Compound, Symmetry, Functional, Remark, Result, experiment
CsMnI3, Pm-3m, GAM, doubtful: it includes the strain energy of another functional's geometry, formation energy -1.05 eV per atom, -
hexagonal close-packed magnesium, -, PET-OMat-S (machine-learned potential), -, volume 22.7 Å³ per atom, volume 23.24 Å³/atom (diffraction)